Computed values

ScSnIO6 (#149), biaxially strained by +2.4% in the (0001) plane by r2SCAN → calculated smallest direct gap 1.515 eV
Sc3GaAlN5 (#107) by r2SCAN → calculated smallest direct gap 0.743 eV
SbInSe2Te (#8), in the SbGaSe2Te lattice by HSE12 → calculated smallest direct gap 0.868 eV
SrSn3Te3Se (#38) by PBEsol (remark: doubtful: the gap is so narrow that the bands may be crossed or inverted) → calculated smallest direct gap 0.062 eV
wurtzite GaN (P63mc), +2.25% shear strain between [1-100] and [11-20] by HSE06 → calculated smallest direct gap 3.138 eV, energy relative to the unstrained cell 2.096 meV/atom, shear stress 2.630 GPa [expt.: unstrained GaN (2H, P63mc): band gap 3.44 eV (direct)]
Ba2AuO2Br (#166) by r2SCANh → calculated smallest direct gap 3.324 eV
Mg2Cd2STe3 (#8), pressure: 1.5 GPa by TM → calculated smallest direct gap 1.533 eV
indium monosulfide (#160), biaxially strained by -1.2% in the (0001) plane by HSE06+D3(BJ) → calculated smallest direct gap 1.938 eV [expt.: unstrained InS (Pnnm): smallest direct gap 2.44 eV (single crystal, 300 K, optical measurements)]